Task: estimate the PET-OMat-S (machine-learned potential) result for NbCr2InB4 in Pmmm.
Answer: volume per atom 10.5 Å³/atom

Task: estimate the r2SCAN meta-GGA result for rhombohedral TlIBr6 in R-3m.
Answer: volume per atom 39.6 Å³/atom

Task: estimate the r2SCAN+rVV10 result for triclinic C18H12N6NiS4 in P-1 (at a pressure of 4 GPa).
Answer: volume per atom 10.4 Å³/atom
In experiments on C18H12N6NiS4 (P-1) at ambient pressure, the volume is 12.39 Å³/atom (15 K, diffraction).

Task: estimate the r2SCAN meta-GGA result for tetragonal TaV2Ge2 in P4/mbm.
Answer: volume per atom 14.8 Å³/atom

Q: What does r2SCAN meta-GGA give for RuCu2O2F4 in C2/m?
A: The volume per atom is 14.1 Å³/atom.

Q: What does MACE-MPA-0 (machine-learned potential) give for trigonal Cd5PbS5Te in P3m1?
A: The volume per atom is 29.5 Å³/atom.

Q: What does r2SCAN meta-GGA give for CuIn4MnSe8 in R3m?
A: The volume per atom is 24.7 Å³/atom.

Task: estimate the PET-MAD-S 1.6 (machine-learned potential) result for Sr6Pt2Au in P-31m.
Answer: volume per atom 39.2 Å³/atom

Q: What does rVV10 give for monoclinic C6H3F3 in C2/c (at a pressure of 3 GPa)?
A: The volume per atom is 9.2 Å³/atom.
Experiment gives C6H3F3 (C2/c) at ambient pressure a volume of 11.65 Å³/atom (233 K, diffraction).

Q: What does r2SCAN meta-GGA give for K2CuAuCl6 in I4/mmm (+1% biaxial strain in the (001) plane)?
A: The volume per atom is 26.1 Å³/atom.

Task: estimate the HSE06 hybrid DFT result for tetragonal Na4WO5 in I4.
Answer: volume per atom 12.8 Å³/atom

Q: What does r2SCAN meta-GGA give for tetragonal AgCuZnGeTe4 in I-4 (-2% (001) biaxial strain)?
A: The volume per atom is 28.4 Å³/atom.

Q: What does GGA-PBEsol give for hexagonal neptunium(III) chloride in P63/m?
A: The volume per atom is 24.2 Å³/atom.
When NpCl3 (P63/m) is measured, the volume is 25.36 Å³/atom (diffraction).

Task: estimate the HSE06 hybrid DFT result for rhombohedral ordered AlAs0.75Sb0.25 in R3m (uniaxially strained by +2% along [0001]).
Answer: volume per atom 24.7 Å³/atom

Q: What does PET-OMAD-S (machine-learned potential) give for Au3AsS4 in I-42m?
A: The volume per atom is 21.6 Å³/atom.

Q: What does r2SCAN meta-GGA give for hexagonal Sr2Zn3Al in P-6m2 (-1% (11-20) biaxial strain)?
A: The volume per atom is 25.2 Å³/atom.